Calculated properties

In<sub>2</sub>Cu<sub>2</sub>AuNi (#187); PBE; ΔE<sub>f</sub>: 0.03 eV per atom
TaN (P63/mmc); PBE; mean atomic volume: 10.7 Å3/atom [lab value: volume 9.89 Å³/atom (diffraction)]
Ge<sub>6</sub>SSe<sub>2</sub>Te<sub>3</sub> (#5); MACE-MPA-0 (machine-learned potential); mean atomic volume: 25.5 Å3/atom
AuCuO<sub>2</sub> (#166); SevenNet-l3i5 (machine-learned potential); mean atomic volume: 14.5 Å3/atom
ZrSi<sub>2</sub>O<sub>6</sub> (#21), +2.4% biaxial strain in the (001) plane; LDA; conduction-band effective mass: 0.62 mₑ
ZnCu<sub>2</sub>O<sub>4</sub> (#141), -1.5% biaxial strain in the (100) plane; PBEsol; cell parameter along the c axis: 10.23 Å; density: 5.711 g/cc; average nearest-neighbor distance: 1.852 Å; minimum first-shell distance around Cu: 1.832 Å; maximum distance from Cu to its first-shell neighbors: 1.838 Å; ε<sub>⊥</sub> (normal to the (100) plane): 0.808 %
Ta<sub>2</sub>Ba<sub>2</sub>O<sub>7</sub> (#227); PBE (remark: doubtful); ⟨ε<sub>∞</sub>⟩: 5.278; mean long-wavelength refractive index: 2.297
TiWSi<sub>2</sub> (#26); r²SCAN; lattice parameter a: 3.906 Å; cell parameter along the b axis: 4.830 Å; cell parameter along the c axis: 6.061 Å; density: 8.360 g/cc; average nearest-neighbor distance: 2.481 Å
akimotoite (MgSiO<sub>3</sub>); GW (G0W0 from PBEsol); calculated minimum direct band gap: 8.428 eV [lab value: MgSiO3 (enstatite, Pbca): band gap 8.8 eV (300 K, normal-incidence specular reflectance)]
W<sub>2</sub>TaN<sub>3</sub> (#187), -1% uniaxial strain along [0001]; r²SCAN; electronic DOS in a window of about ±0.4 eV centered on the Fermi energy: 0.369 states/eV per atom
NbTaCSi (#160); PBEsol; electronic DOS in a window of about ±0.2 eV centered on the Fermi energy: 0.669 states/eV per atom; average band velocity magnitude at E<sub>F</sub>: 4.899 10⁵ m/s
Hf3ZrTiN5 (Imm2), +0.75% biaxial strain in the (001) plane; SevenNet-l3i5 (machine-learned potential); elastic strain energy: 1.817 meV atom⁻¹; mean in-plane normal stress in the tension-positive convention: 3.364 GPa